Simulation summary

LaBS3 (C2/m) by optB88-vdW → theoretical Eg (direct) 2.018 eV; vs observed: LaBS3 (Pna21): band gap = 3.18 eV
RbKPdCl4 (Pmmm) by PBEsol → conduction-band effective mass 1.06 mₑ
tetragonal O8 Si2 Ta1 Y1 (I-4) by PET-OMAD-S (machine-learned potential) (remark: without LO-TO splitting) → maximum zone-center phonon frequency (no LO-TO splitting) 859 cm⁻¹
wurtzite gallium(III) arsenide (P6_3mc) by r2SCAN → unit cell dimension a 3.993 Å, unit-cell parameter c 6.589 Å, mass per unit volume 5.279 g/cc, mean nearest-neighbor separation 2.451 Å, shortest As nearest-neighbour distance 2.451 Å, maximum first-shell bond length around arsenic 2.463 Å; vs observed: a = 3.989, c = 6.564 Å (powder); GaAs (F-43m): density = 5.32 g/cm³ (semi-insulating)